First-principles data

1. monoclinic Nb<sub>2</sub>S<sub>3</sub>Se [Pm]: PBE+D3(BJ) volume 19.1 Å³/atom
2. 2H-SiC [P6<sub>3</sub>mc], starting from the wurtzite structure: r²SCAN volume 10.3 Å³/atom; vs experiment: volume 10.34 Å³/atom (diffraction)